Compound  Space group  Case  experimental value  Functional  Calculated electronic band gap [eV]
hexagonal HfIrGe  P6_3mc  -  HfIrGe (Pnma): band gap = 0 eV (a metal, no gap)  HSE  0.0
LiNbO3-type LiUO3  -  -  -  GGA-PBEsol  0.3
orthorhombic Sc3CoAg2 (010)  Cmmm  6.8 Å thick  -  r²SCAN  0.0
TaNi4Ga  C2/m  (100) surface, 4.2 Å film  -  r²SCAN  0.0
CaAu2Si2  -  thin film exposing the (100) face, thickness ≈ 11 Å, Cu substituted for the outermost Au  -  HSE  0.0
monoclinic hafnium triselenide (HfSe3)  P2_1/m  -  optical gap = 1.02 eV (ZrSe3 type, diffuse reflectance spectroscopy)  HSE06+D3  1.1
tetragonal La2YNi2B2N3 (100)  I4/mmm  3.6 Å thick  -  PBEsol+DMFT  0.0
In2Te  Cmcm  (100) surface, 6.5 Å film  -  HSE  0.0
tetragonal Zr4RhGe (100)  I422  6.5 Å thick  -  HSE  0.0
tetragonal La3Ni2N3P2 (100)  I4/mmm  5.7 Å thick  -  HSE  0.0
tetragonal BaFeSi3 (100)  I4mm  6.4 Å thick  -  HISS  0.0
trigonal Rb2LiTiCl6 (10-10)  P-3m1  18.1 Å thick  -  GGA-PBEsol  0.0
monoclinic NiAuZn3 (010)  P2_1/m  7.3 Å thick  -  HSE  0.0
hexagonal Sc3RuAl3Sn2 (10-10)  P-62m  6.0 Å thick  -  r²SCAN  0.0
orthorhombic InAlS2Se  Cmc2_1  -  -  HSE12  3.0
tetragonal Nb2Co2In (101)  P4/mbm  4.2 Å thick  -  HISS  0.0
orthorhombic KSnH (100)  Ama2  14.0 Å thick  -  LDA  0.2
cubic TiMo2Al (110)  F-43m  6.6 Å thick  -  GGA-PBEsol  0.0
tetragonal Pd4Pt5  I4/mmm  -  -  vdW-DF-cx  0.0
cubic CuSnBi  F-43m  -  -  HSE  0.0
triclinic Ga6PSb2As3  P1  -  -  HSE  1.0
orthorhombic Sc2SbSe (001)  Pnma  6.7 Å thick  -  HSE  0.0
orthorhombic cesium tetrabromogallate (CsGaBr4)  Pnma  -  -  GGA-PBEsol  3.3
monoclinic FeCo2 (110)  C2/m  10.2 Å thick  -  HSE  0.0